rutile-type SiO2; HSE06; calculated min. direct gap: 7.645 eV [measured: optical gap 8.75 eV (single crystal, 290 K, optical absorption threshold)]